Calculated properties

At the HSE06 hybrid DFT level, ZnMn2O3 [P-3m1, no. 164] shows a site magnetic moment (max.) of 4.24 Bohr magnetons, a net magnetization of 0.00 T and an E(lowest non-FM order) − E(FM) of -68 meV per magnetic atom.
At the r2SCAN+U+rVV10 level, RbNiWCl6 [P3m1, no. 156] shows a site magnetic moment (max.) of 1.90 Bohr magnetons, a net magnetization of 0.00 T and an E(lowest non-FM order) − E(FM) of -6 meV per magnetic atom.
Measurements on Ca2NiOsO6 (P21/c) find a saturation moment per atom of 0.048 μB (powder, 5 K, SQUID hysteresis loop to 5 T). At the r2SCAN meta-GGA level, Ca2NiOsO6 [P21/c] shows a site magnetic moment (max.) of 1.58 Bohr magnetons, a net magnetization of 0.00 T and a spin polarization ratio at the Fermi energy (absolute value) of 100 %.
According to r2SCAN meta-GGA, Fe4GaN5 [I-4, no. 82] has a site magnetic moment (max.) of 3.23 Bohr magnetons, a net magnetization of 0.00 T and an E(lowest non-FM order) − E(FM) of -532.8 meV per magnetic atom.
According to r2SCAN meta-GGA, Fe5Co3 [Cmmm, no. 65] has a site magnetic moment (max.) of 2.96 Bohr magnetons, a net magnetization of 2.44 T, a spin polarization ratio at the Fermi energy (absolute value) of 3 % and an E(lowest non-FM order) − E(FM) of 214 meV per magnetic atom.
At the r2SCAN meta-GGA level, LiRu2O4 [Fd-3m, no. 227] shows a site magnetic moment (max.) of 0.99 Bohr magnetons, a net magnetization of 0.47 T and an E(lowest non-FM order) − E(FM) of 6 meV per magnetic atom.
According to r2SCAN meta-GGA, CaMgMnN2 [P21/m] has a site magnetic moment (max.) of 3.60 Bohr magnetons, a net magnetization of 0.00 T and an E(lowest non-FM order) − E(FM) of -437 meV per magnetic atom.
According to r2SCAN+U, Li3Fe2O5 [C2/m, no. 12] (remark: the magnetic order is undecided) has a site magnetic moment (max.) of 3.70 Bohr magnetons, a net magnetization of 1.21 T, a spin polarization ratio at the Fermi energy (absolute value) of 100 % and an E(lowest non-FM order) − E(FM) of 3 meV per magnetic atom.